Calculated properties

crystal  symmetry  observed  method  result
elemental nitrogen  No. 20  N2 (Pa-3): optical gap 8.5 eV (film, 6 K, VUV absorption)  HSE06+D3  theoretical direct gap Eg,dir 9.734 eV
Cs2MgI2Cl2  I4/mmm  -  HSE  E_form -1.82 eV per atom
MoRuTi₂N₄  No. 187  -  r²SCAN  density of states N(E) averaged over approximately EF ± 0.2 eV 0.545 states/eV per atom
MoAl7  P2/m  -  EAM (force field)  lowest q = 0 optical phonon frequency ν_opt (minus sign if imaginary) 58.95 cm^-1